Computed values

With vdW-DF3-opt2, we obtain for Ta2NbMoTe8 [Pm] a calculated band gap of 0.0 eV.
With DD-r2SCANH with spin-orbit coupling, we obtain for ordered Ta0.25Nb0.75VO5 [Pm] a calculated band gap of 4.0 eV.
With HSE06, we obtain for Cd4ZnO5 [Cmc21] a formation energy of -1.1 eV/atom.
Calculations on CdAs2O6 [P-31m] with r2SCAN yield a volume of 11 Å³/atom. In experiments on it, the volume is 10.91 Å³/atom (293 K, diffraction).
Calculations on Ca4Al2Si2O11 [R-3c] with DD-RSH-CAM yield a calculated band gap of 8.4 eV.
Calculations on high-temperature clinoenstatite (MgSiO3) [C2/c] with DD-r2SCANH yield an excess of the least direct gap over the band gap by DD-r2SCANH of 0.15 eV.
With Boltzmann equation in PET-OMat, on a structure that the potential relaxed and DFT didn't, we obtain for Mn7(PO4)6 [P-1] (temperature: 300) a mean width of the phonons, as a share of their frequency, at 300 K by the Boltzmann equation in a learned potential of 5.57 %, a share of the lattice thermal conductivity that is tunnelling between modes at 300 K by the Boltzmann equation in a learned potential of 51.76 %, a share of the heat-carrying phonons' scattering that is by four-phonon collisions at 300 K by the Boltzmann equation in a learned potential of 12.0 % and a free path beyond which half of the heat is carried at 300 K by the Boltzmann equation in a learned potential of 1.5 nm.
Calculations on UIr3B2 [P6/mmm] with time-dependent LDA yield a main peak of electron energy loss by TDDFT of 31.4 eV.
With Boltzmann equation in r2SCAN+U, we obtain for Ca2Pd3O8 [C2/m] a share of the lattice thermal conductivity that is tunnelling between modes at 300 K by the Boltzmann equation in r2SCAN+U of 1.11 %, a ratio of the best direction's lattice thermal conductivity to the worst's at 300 K by the Boltzmann equation in r2SCAN+U of 1.91, a lattice thermal conductivity in its worst direction at 300 K by the Boltzmann equation in r2SCAN+U of 11.23 W/(m K), a mean width of the phonons, as a share of their frequency, in r2SCAN+U at 300 K of 0.7 % and a mean lattice thermal conductivity in r2SCAN+U at 300 K of 17.99 W/(m K).
Calculations on Lu2Si2O7 [C2/m] with Boltzmann equation in r2SCAN yield a share of the lattice thermal conductivity that is tunnelling between modes at 300 K by the Boltzmann equation in r2SCAN of 2.41 %, a ratio of the best direction's lattice thermal conductivity to the worst's at 300 K by the Boltzmann equation in r2SCAN of 1.58, a lattice thermal conductivity in its worst direction at 300 K by the Boltzmann equation in r2SCAN of 7.20 W/(m K), a mean width of the phonons, as a share of their frequency, at 300 K by the Boltzmann equation in r2SCAN of 1.64 %, a mean lattice thermal conductivity at 300 K by the Boltzmann equation in r2SCAN of 9.29 W/(m K) and a mean lattice thermal conductivity in r2SCAN at 300 K in grains of 20 nm of 3.21 W/(m K). In the lab, Lu2Si2O7 (C2/m) shows a thermal conductivity of 4.4 W/(m K) (295 K).
Calculations on Sr2La2O5 [Cmce] with an independent-particle absorption spectrum (r2SCAN, shifted to HSE06's gap) yield a photon energy at which absorption reaches 1 per μm of 5.07 eV, a long-wave birefringence by independent particles of 0.033, a spread of the onset of absorption between polarisations of 0.55 eV, a long-wave refractive index by independent particles of 2.00, an electronic permittivity by independent particles of 3.98 and an absorption coefficient at 589 nm of 0.00 per μm.
With r2SCAN, we obtain for Cs6Ni5F16 [Cmce] a calculated band gap of 3.2 eV.
With G0W0 from r2SCAN, we obtain for Tl2SnO3 [Pnma] a calculated excess of the least direct gap over the band gap by G0W0, before the exciton of 0.00 eV.
With an independent-particle absorption spectrum (r2SCAN+rVV10, shifted to HSE06's gap), we obtain for BaCu2O2 [I41/amd] a calculated height of the onset of absorption above the band gap of 0.16 eV, a birefringence at 589 nm of 0.050 and a refractive index at 589 nm of 2.39.
With r2SCAN+rVV10, we obtain for the (2 0 -1) surface of Ge2AsTe6 [C2/c] a surface energy of 0.3 J/m2.
Calculations on the (1 0 1) surface of BiGaSe3 [P21/m] with r2SCAN+rVV10 yield an ionization energy of 5.7 eV.
Calculations on CdIn2SnAs4 [I-42m] with Boltzmann equation in r2SCAN+rVV10 (remark: without scattering by electrons) yield a ratio of the best direction's lattice thermal conductivity to the worst's at 300 K by the Boltzmann equation in r2SCAN of 1.02, a lattice thermal conductivity in its worst direction at 300 K by the Boltzmann equation in r2SCAN of 12.05 W/(m K) and a mean lattice thermal conductivity in r2SCAN with dispersion forces at 300 K of 12.24 W/(m K).
Calculations on the (1 0 0) surface of Hg3Bi4Sb2 [P-1] with r2SCAN+rVV10 yield a surface energy of 0.5 J/m2.
With r2SCAN, we obtain for TiTaMo [C2/m] a density of 10.76 g/cm³, an energy above competing phases of 6 meV/atom, a cohesive energy of 6.19 eV/atom and a states at Fermi level of 0.90 per eV per atom.
With HSE06, we obtain for Mg3Ga2Se6 [R3] a formation energy of -1.1 eV/atom.
Calculations on α-V2O5 with HSE06 yield a calculated band gap of 3.4 eV. In experiments on it, the optical gap is 2.31 eV (powder, diffuse reflectance).
With r2SCAN, we obtain for Zn3V2O8 [Cmce] a bulk modulus of 131 GPa. When it is measured, the bulk modulus is 120 GPa (orthorhombic ambient phase, 300 K, high-pressure synchrotron powder XRD).
With r2SCAN, we obtain for KSr2TaO5 [Immm] a formation energy of -3.0 eV/atom.
Calculations on Zr3Co8Cu [R3m] with r2SCAN+DMFT at 600 K with a fixed double counting yield a daylight transmittance of a metal's 10 nm film by DMFT of 17 %, a paramagnet's gap in DMFT's optics of 0.0 eV, a weight of the conductivity under 0.5 eV by DMFT, as a share of the bands' of 99 %, an absorption coefficient at 5000 nm by DMFT of 27.5 per μm, a reflectance at 5000 nm by DMFT of 83 % and a solar absorptance of a flat surface by DMFT of 34.5 %.
Calculations on Zn2SiS4 [I-42m] with r2SCAN with the gap of HSE06, with independent particles yield a film's extinction coefficient k at 193 nm of 1.53 and a film's refractive index n at 193 nm of 3.13.
With r2SCAN, from the optical spectrum, we obtain for ZrNb3C4 [R-3m] (wavelength: 633, thickness: 10) a plasma energy of the free electrons of 5.58 eV.
Calculations on Ba2AuInO4 [P4/mmm] with G0W0 from r2SCAN (with r2SCAN's spin-orbit coupling added) yield a calculated least direct gap by G0W0 with spin-orbit coupling of 3.57 eV and a calculated excess of the least direct gap over the band gap by G0W0 with spin-orbit coupling of 0.31 eV.
With r2SCAN, we obtain for ordered Mg0.75Zn0.25O [Pm-3m] a lattice thermal conductivity along a at 300 K by the Boltzmann equation in r2SCAN of 23.12 W/(m K), a lattice thermal conductivity along b at 300 K by the Boltzmann equation in r2SCAN of 23.12 W/(m K), a lattice thermal conductivity along c at 300 K by the Boltzmann equation in r2SCAN of 23.12 W/(m K), a free path beyond which half of the heat is carried at 300 K by the Boltzmann equation in r2SCAN of 148.2 nm, a mean lattice thermal conductivity with one isotope of each element at 300 K by the Boltzmann equation in r2SCAN of 24.00 W/(m K) and a share of the heat-carrying phonons' scattering that is by four-phonon collisions at 300 K by the Boltzmann equation in r2SCAN of 8.4 %.
Calculations on In3Te2Se2 [R-3m] with r2SCAN+rVV10 yield a shear modulus of 17 GPa and a Young's modulus of 43 GPa.
Calculations on Ba2YFeO5 [P21/c] with r2SCAN+U yield a density of 5.51 g/cm³ and an energy above competing phases of -6 meV/atom.
Calculations on Mn2Pt9Sb [P4/mmm] with r2SCAN yield a shear modulus of 66 GPa and a Young's modulus of 180 GPa.
Calculations on CoNbO4 [C2/m] with HSE06 yield a highest vibration at Γ, without the longitudinal shift, in HSE06 of 958 cm⁻¹, a scattering efficiency of the strongest Raman line above 50 cm⁻¹ in HSE06 of 429.1 10⁻⁹ per cm and steradian, a scattering efficiency of all the Raman lines above 50 cm⁻¹, longitudinal ones aside, in HSE06 of 1960.4 10⁻⁹ per cm and steradian, a share of the strongest Raman line in the spectrum's area, in HSE06 of 22 % and a frequency of the strongest Raman line in HSE06 of 958 cm⁻¹.